Task: estimate the DFT-PBEsol result for AgY₃ (space group P4/mmm, #123).
Answer: density of states within about 0.4 eV of the Fermi level 1.363 states/eV per atom and highest zone-centre vibration of the computed cell 150.8 cm⁻¹

Q: What does SCAN+rVV10 give for NaScBa₂O₄ (space group P4/mmm, #123)?
A: The volume is 18.5 Å³/atom.

Task: estimate the DFT-PBEsol result for La2Y2O (space group P4/mmm) (remark: doubtful: the cell and its end members may not have kept one structure).
Answer: energy of mixing from La4O and Y4O in the Pm-3m structure -31.91 meV/atom

Q: What does PET-MAD-S 1.6 (machine-learned potential) give for NaIrS2 (space group P-3m1)?
A: The energy of formation is -0.87 eV/atom.

Task: estimate the DFT-r2SCAN result for SnNb₃ (space group Pm-3n, #223) (with the lattice vectors of Mo₃Sn).
Answer: mean distance to the nearest neighbour 2.622 Å and mean distance from the Nb site to its 14 nearest neighbours 2.959 Å

Task: estimate the DFT-r2SCAN result for Ni₄TiSc (space group F-43m, #216).
Answer: energy of formation -0.40 eV/atom

Task: estimate the PET-OMat-S (machine-learned potential) result for MgPb₄Se₄Te (space group Imm2, #44) (with the lattice vectors of Hg₄MgSe₄Te).
Answer: lowest optical phonon at the zone centre (negative if imaginary) -64.44 cm⁻¹

Q: What does PBEsol+D3(BJ) give for NaCP (space group Cc, #9)?
A: The mean electron mass is 0.41 m_e.

Q: What does HSEsol give for MgZrIrAl (space group F-43m) (on the lattice of MgZrIrIn)?
A: The computed smallest direct gap is 1.758 eV.

Q: What does DFT (LDA) give for BP (space group P6₃/mmc, #194)?
A: The volume is 10.0 Å³/atom.
Measurements on BP (F-43m) find a volume of 11.77 Å³/atom (diffraction).

Task: estimate the DFT-HSE06 result for CuK₅SbAs (space group R3m, #160).
Answer: computed band gap 1.29 eV

Q: What does SevenNet-0 (machine-learned potential) give for GeTiO4 (space group Cmmm)?
A: The volume is 10.3 Å³/atom.